Task: estimate the PET-OMat-S (machine-learned potential) result for N-Nb2O5 ((001) in-plane biaxial strain of -1.2%).
Answer: volume 14.5 Å³ per atom
As measured, unstrained Nb2O5 (C2/c) has a volume of 11.91 Å³/atom (diffraction).

Q: What does r2SCAN+rVV10 give for Ni2S (Cmcm)?
A: The density is 5.890 g/cm³, the mean distance to the nearest neighbour is 2.152 Å, the lattice constant a is 3.492 Å, the lattice constant b is 13.55 Å, the lattice constant c is 3.561 Å and the mean distance from the S site to its 4 nearest neighbours is 2.156 Å.

Q: What does LDA give for TiSnTaS6 (R3) (+1.6% biaxial strain in the (0001) plane)?
A: The density of states within about 0.2 eV of the Fermi level is 0.208 states/eV per atom.

Task: estimate the HSE06 result for ZnZrO3 (Pnma).
Answer: theoretical smallest direct gap 4.892 eV